RbKPdBr4 (Pmmm) | DD-r²SCANH (remark: doubtful) | calculated widest gap near the Fermi level: 4.290 eV
triclinic BGe₅N₈ (P1), far pair | PBEsol+D3 (remark: doubtful: the moment doesn't fit the electron count, so bands are partly filled on this k-mesh) | net spin moment of the cell: 1.5 μB | largest spin moment on one atom: 0.463 μB
tetragonal Au₈Cu (I4/mmm) | PBEsol | formation energy: -0.01 eV per atom
tetragonal Al₂PAs (I-42d) | LDA | hole mass (harmonic mean over directions): 0.284 m_e
(001)-oriented tetragonal RuAl₂ surface (I4/mmm), 12.6 Å film | HSE06 (remark: doubtful) | work function: 2.70 eV
hexagonal Zr₄AuC₂As (P-6m2), Ta_Zr center (site 2 of 2), 1 in 16 | HSE03 | density of states within about 0.4 eV of the Fermi level: 0.449 states/eV per atom
Co4Pt4Ni (I4/mmm) | PET-OMat-S (machine-learned potential) | lowest optical phonon at the zone centre (negative if imaginary): 69.58 cm⁻¹
trigonal TiTa₅Al₂C₄ (P-3m1), Zr_Ta center (site 2 of 3), 1 in 20 | r²SCAN+SOC | density of states within about 0.4 eV of the Fermi level: 0.262 states/eV per atom
tetragonal LaCuCoP₂ (I-4m2) | r2SCAN (remark: doubtful: it relaxed to a cell whose proportions differ from the given one's by over 8%) | density of states within about 0.4 eV of the Fermi level: 0.705 states/eV per atom
tetragonal CaMgMo₂O₈ (P422) | WC | electron effective mass: 1.86 electron masses
SrNiCu2 (R-3m), (10-10) surface, 5.9 Å film | HSE06 | calculated band gap: 0.00 eV
BaCuSe2 (P4/nmm) | PBEsol (remark: without LO-TO splitting) | highest zone-center phonon: 223 cm⁻¹
monoclinic HfSn₃S₈ (Pm), neutral V_Sn center (site 1 of 3), 24-atom cell | EV93 | net spin moment of the cell: 0.071 μB | largest spin moment on one atom: 0.011 μB
monoclinic Au₃In₂Sn (P2₁/m) | PBEsol | formation energy: -0.17 eV per atom
Ti10Mn8FeRu (I4/mmm) | PET-OMat-S (machine-learned potential) | shear modulus (Hill average): 60.11 GPa | Young's modulus (Hill average): 160.2 GPa | highest zone-centre vibration of the computed cell: 317.3 cm⁻¹ | energy of mixing from Ti5Mn4Fe and Ti5Mn4Ru in the P4/mmm structure: 1.611 meV/atom | Poisson's ratio (Hill average): 0.332 | longitudinal speed of sound in a polycrystal: 5.999 km/s
(110)-oriented cubic CaMgAgGa surface (F-43m), 9.8 Å film | r2SCAN | work function: 3.12 eV
orthorhombic LiNiPO₄ (Cmcm), Ge_P center, 1 in 6 | PBEsol (remark: doubtful: the moment doesn't fit the electron count, so bands are partly filled on this k-mesh) | net spin moment of the cell: 12.09 μB | largest spin moment on one atom: 1.598 μB
L21 TbPd₂Sn | HSE06 | calculated band gap: 0.00 eV
PtPd3In4 (R3), neutral Pd interstitial, 32-atom cell | r2SCAN | density of states within about 0.4 eV of the Fermi level: 0.282 states/eV per atom
Zr2GaC (R3m) | HSE06 | density of states within about 0.2 eV of the Fermi level: 0.240 states/eV per atom | mean Fermi velocity: 6.282 10⁵ m/s
(100)-oriented monoclinic Sc₅SnTe₅ surface (C2/m), 12.2 Å film | r2SCAN | surface energy: 1.01 J/m²
monoclinic YInAlN₃ (P2₁), neutral V_Al center, 36-atom cell | DSH | calculated widest gap near the Fermi level: 2.176 eV | calculated gap between filled and empty levels: 2.176 eV | net spin moment of the cell: 3 μB | largest spin moment on one atom: 0.772 μB
(001)-oriented orthorhombic RbSrCl₃ surface (Pnma), 7.6 Å film | HSE06 | calculated smallest direct gap: 5.810 eV
NaFeGe₂O₆ pyroxene | r2SCAN (remark: not the ground state) | lattice constant a: 10.06 Å | lattice constant b: 8.897 Å | lattice constant c: 5.517 Å | density: 4.516 g/cm³ | mean distance to the nearest neighbour: 1.825 Å | β of the conventional cell: 107.6 °; vs expt.: a = 10.008, b = 8.948, c = 5.523 Å (295 K, on the paper's own axes)
(101)-oriented tetragonal VCo₄Al₅ surface (P4/mmm), 11.0 Å film | PET-OMat-S (machine-learned potential) | surface energy: 2.52 J/m²
orthorhombic SnTeS₄ (Pmn2₁), atomically thin sheet, 1 layer | r²SCAN+D3(BJ) | hole mass (harmonic mean over directions): 0.509 m_e
tetragonal Zn₅S₄Se (I-4) | PBEsol | formation energy: -0.79 eV per atom
(11-20)-oriented hexagonal LaSF surface (P-6m2), 12.3 Å film | HSE06 | mean distance to the nearest neighbour: 2.538 Å | distance between the film's outermost nuclei: 10.62 Å | shortest distance between two atoms: 2.281 Å
(110)-oriented monoclinic Ag₇In₃ surface (C2/m), 8.1 Å film | PBEsol | surface energy: 0.97 J/m²
(001)-oriented monoclinic Y₂OS₂ surface (P2₁/c), 13.4 Å film | HSE03 | ionization energy: 6.56 eV
AgP2VS6 (P2/c) | rVV10 (remark: not the ground state) | calculated band gap: 0.00 eV
monoclinic SbTeSe (C2/m), Pb_Sb center, 1 in 12 | HSE06 | calculated widest gap near the Fermi level: 0.432 eV | calculated gap between filled and empty levels: 0.000 eV